{"compound": "zincblende boron phosphide", "space_group": "F-43m, no. 216", "method": "HSE06", "calculated direct gap E_g,dir [eV]": 4.357, "measured": "BP (F-43m): smallest direct gap = 4.25 eV (film, photo- and electroreflectance)"}
{"compound": "tetragonal TaW2", "space_group": "I4/mmm, no. 139", "method": "PET-OMAD-S (machine-learned potential)", "average volume per atom [A^3/atom]": 16.3}